How well do first-principles methods describe K2Pd(SCN)4 (P21/c)?

Volume: experiment: 20.24 Å³/atom (diffraction) | calculated: r²SCAN 20.37 Å³/atom
Density: experiment: 2.37 g/cm³ (single crystal, flotation) | calculated: r²SCAN 2.27 g/cm³